[AM05] PtSnGe [F-43m, No. 216]: electronic density of states near the Fermi level (within about 0.2 eV) = 0.372 states/eV per atom, average Fermi velocity = 8.289 10⁵ m/s, G_Hill = 20.47 GPa, Young's modulus E in the Hill approximation = 58.09 GPa, C11 = 154.3 GPa, C12 = 101.1 GPa
[AM05+SOC] MoCo2 [Immm]: electronic density of states near the Fermi level (within about 0.2 eV) = 1.374 states/eV per atom, maximum local spin moment = 0.650 μ_B, largest orbital moment magnitude on any atom = 0.050 μ_B
[vdW-DF-cx] Zr3Y [P4/mmm, No. 123]: electronic density of states near the Fermi level (within about 0.2 eV) = 1.595 states/eV per atom, average Fermi velocity = 2.739 10⁵ m/s
[r²SCAN+rVV10] IrLaCa2Ba [P4/mmm, No. 123], on the lattice of BaCa2LaNi: electronic density of states near the Fermi level (within about 0.2 eV) = 0.779 states/eV per atom
[SCAN+rVV10] NiGaF6 [R-3]: electronic density of states near the Fermi level (within about 0.2 eV) = 0.483 states/eV per atom, spin polarization around the Fermi energy = 100 %
[rMS-RPBEl] NbZr3CN3 [Amm2, No. 38]: electronic density of states near the Fermi level (within about 0.2 eV) = 0.319 states/eV per atom
[DFT-PBEsol] Al3CuLu2 [Cm, No. 8]: electronic density of states near the Fermi level (within about 0.2 eV) = 0.619 states/eV per atom, G_Hill = 53.57 GPa, Young's modulus E in the Hill approximation = 133.7 GPa, unscreened plasma energy averaged over polarisation directions = 3.880 eV, direction-averaged ρλ = 14.23 10⁻¹⁶ Ω m², Poisson's ratio from the Hill-averaged bulk and shear moduli = 0.248
[BEEF-vdW] TaPt6Sn [P4/mmm]: electronic density of states near the Fermi level (within about 0.2 eV) = 0.548 states/eV per atom
[DFT (r2SCAN)] CaYAgGa [F-43m]: electronic density of states near the Fermi level (within about 0.2 eV) = 0.499 states/eV per atom, average Fermi velocity = 5.713 10⁵ m/s, unscreened plasma energy averaged over polarisation directions = 4.576 eV, direction-averaged ρλ = 14.04 10⁻¹⁶ Ω m²
[DFT-PBEsol] AlRh3 [I4/mmm, No. 139], on the lattice of Ag3Al: electronic density of states near the Fermi level (within about 0.2 eV) = 1.253 states/eV per atom, average Fermi velocity = 1.839 10⁵ m/s, unscreened plasma energy averaged over polarisation directions = 2.504 eV, in-plane Drude plasma frequency = 2.606 eV, Drude plasma energy ħω_p along the c axis = 2.287 eV, direction-averaged ρλ = 16.72 10⁻¹⁶ Ω m²
[DFT (r2SCAN)] A15 SnTa3, -2.4% biaxial strain in the (001) plane: electronic density of states near the Fermi level (within about 0.2 eV) = 0.961 states/eV per atom, strain energy per atom = 22.89 meV atom⁻¹, average in-plane stress (σxx + σyy)/2 (tensile > 0) = -9.206 GPa
[SG4] RhZrHf2 [P4/mmm, No. 123], +1.6% uniaxial strain along [110], other dimensions held: electronic density of states near the Fermi level (within about 0.2 eV) = 0.928 states/eV per atom, average Fermi velocity = 3.480 10⁵ m/s, strain energy per atom = 3.084 meV atom⁻¹, uniaxial stress (+ tensile, − compressive) = 3.292 GPa
[DFT (r2SCAN)] RuMo2NbN4 [P3m1, No. 156]: electronic density of states near the Fermi level (within about 0.2 eV) = 0.483 states/eV per atom
[DFT (LDA)] ZnCu2Ir [I4/mmm, No. 139], on the lattice of IrRh2Zn: electronic density of states near the Fermi level (within about 0.2 eV) = 0.638 states/eV per atom, average Fermi velocity = 3.815 10⁵ m/s
[r²SCAN+rVV10] CoRuNb2 [P4/mmm, No. 123]: electronic density of states near the Fermi level (within about 0.2 eV) = 1.159 states/eV per atom, average Fermi velocity = 4.198 10⁵ m/s
[hybrid DFT (HSE06)] Ta4Ti2C3 [P3m1]: electronic density of states near the Fermi level (within about 0.2 eV) = 0.570 states/eV per atom
[hybrid DFT (HSE06)] Mo2GeSn [R-3m]: electronic density of states near the Fermi level (within about 0.2 eV) = 0.644 states/eV per atom
[DFT (LDA)] MnNb2Hf [Immm, No. 71]: electronic density of states near the Fermi level (within about 0.2 eV) = 0.769 states/eV per atom, average Fermi velocity = 4.197 10⁵ m/s
[DFT-PBEsol] ScLi3As2 [P-3m1, No. 164]: electronic density of states near the Fermi level (within about 0.2 eV) = 0.065 states/eV per atom, G_Hill = 49.89 GPa, Young's modulus E in the Hill approximation = 117.4 GPa, C11 = 135.6 GPa, C12 = 29.02 GPa, C13 = 25.34 GPa
[hybrid DFT (HSE06)] Ru4AlTa [F-43m, No. 216]: electronic density of states near the Fermi level (within about 0.2 eV) = 0.827 states/eV per atom
[r²SCAN+SOC] In [I4/mmm], +1.6% uniaxial strain along [110], other dimensions held: electronic density of states near the Fermi level (within about 0.2 eV) = 0.405 states/eV per atom, average Fermi velocity = 16.23 10⁵ m/s, unscreened plasma energy averaged over polarisation directions = 10.36 eV, direction-averaged ρλ = 7.733 10⁻¹⁶ Ω m² [lab value: unstrained In (I4/mmm): plasma energy = 10.9 eV (unrestricted Drude plus two-Lorentz fit)]
[WC] Al2Pt3Sr [P6/mmm, No. 191], on the lattice of LaPt3Al2: electronic density of states near the Fermi level (within about 0.2 eV) = 0.280 states/eV per atom
[r²SCAN+SOC] Al4N2PAs [P3m1, No. 156]: electronic density of states near the Fermi level (within about 0.2 eV) = 0.044 states/eV per atom
[DFT (r2SCAN)] Nb2C [P-3m1, No. 164], -1.2% uniaxial strain along [0001]: electronic density of states near the Fermi level (within about 0.2 eV) = 0.353 states/eV per atom, average Fermi velocity = 3.394 10⁵ m/s, strain energy per atom = 2.626 meV atom⁻¹, uniaxial stress (+ tensile, − compressive) = -4.931 GPa